Formula	Space group	System	Theory	Volume [A^3/atom]	experiment
SrZrO3	Cmcm	-0.75% biaxial strain in the (001) plane	rigid-ion Morse (force field)	14	unstrained SrZrO3 (Pnma): volume = 13.79 Å³/atom (diffraction)